Mn$_{3}$K$_{2}$CsF$_{9}$ (P6$_{3}$/mmc, #194) | PBE+U | V/N: 16.6 Å3/atom
ZrCl$_{4}$ (P2/c, #13), under biaxial strain of -2.4% in the (010) plane | PET-MAD-S 1.6+D3(BJ) (machine-learned potential) | V/N: 26.6 Å3/atom; vs measured: unstrained ZrCl4 (P2/c): volume = 27.82 Å³/atom (diffraction)
WS$_{3}$ (P6/mmm, #191) | DFT (PBE) | V/N: 28.0 Å3/atom
BiSmCuO4 (I4mm), +1.6% uniaxial strain along [100] | DFT (PBE) | V/N: 14.0 Å3/atom